Computed values

Calculations on Au3Ga in No. 221 with DFT (PBEsol) yield a softest optical mode frequency at q = 0 (negative if unstable) of 42.93 cm-1.
With MACE-MPA-0+D3(BJ) (machine-learned potential), we obtain for Zn2NBr in No. 62 (remark: without LO-TO splitting) a highest optical phonon frequency at Γ of 660 cm-1.
With DFT (PBE), we obtain for B1 scandium nitride (remark: without LO-TO splitting) a highest optical phonon frequency at Γ of 283 cm-1. In the lab, ScN (Fm-3m) shows a highest zone-centre phonon of 340.7 cm⁻¹ (film, spectroscopic ellipsometry).
With r2SCAN meta-GGA, we obtain for high quartz (silica) (+3% biaxial strain in the (0001) plane) a calculated VBM–CBM gap of 6.02 eV. Measurements on unstrained SiO2 (amorphous, fused silica) find a band gap of 9.0 eV (298 K).